Simulation summary

MgMoS4 (P2/c); GGA-PBEsol (remark: without LO-TO splitting); highest-frequency Γ mode without LO–TO splitting: 437 cm-1
ordered Na0.5Li0.5TaS2 (P-3m1), -1% isotropic strain within the (0001) plane; LDA+SOC; computed lowest direct band-gap energy E_dir: 1.570 eV
LiZnSH (R-3m); MS0; formation energy: -0.67 eV atom⁻¹
ZrTiZn4 (F-43m), +0.75% biaxial strain in the (001) plane; GGA-PBEsol; cell volume per atom: 15.4 Å^3/atom
wurtzite BeO (P63mc), +1.5% biaxial strain in the (11-20) plane; HSE06+BSE; binding energy of the lowest zero-momentum exciton: 0.641 eV; first bright exciton energy EX: 8.568 eV; RI at 589 nm (incl. excitons): 1.796; vs experiment: unstrained BeO (P63mc): refractive index 1.679 (long-wavelength limit, n infinity); unstrained BeO (wurtzite, P63mc): exciton binding energy 175 meV
K2TlInCl8 (I-4), at 3 GPa; DD-r2SCANH; computed lowest direct band-gap energy E_dir: 5.670 eV
TaV2 Laves phase (Fd-3m); r²SCAN; lattice constant a: 7.107 Å; ρ_calc: 10.46 g cm⁻³; mean nearest-neighbour distance: 2.657 Å; vs experiment: a = 7.16 Å (diffraction)
MgCdZr2Zn2 (Imma); HSE; cell volume per atom: 19.7 Å^3/atom
Hf2N2AtBr (C2/c); rVV10; formation energy: -1.62 eV atom⁻¹
LaZrTaO6 (P42nm); EV93; directionally averaged hole effective mass (harmonic mean): 4.190 m_0
ordered MgIn0.5Ga1.5O4 (R-3m); PET-OMAD-S (machine-learned potential); VRH shear modulus G: 55.36 GPa; E_VRH: 148.9 GPa; elastic tensor component C11: 255.5 GPa; elastic tensor component C12: 118.4 GPa; elastic tensor component C13: 96.30 GPa; elastic tensor component C33: 305.1 GPa
Pd (Fm-3m); r²SCAN; bulk modulus B0: 186 GPa; vs experiment: bulk modulus 176 GPa (polycrystal)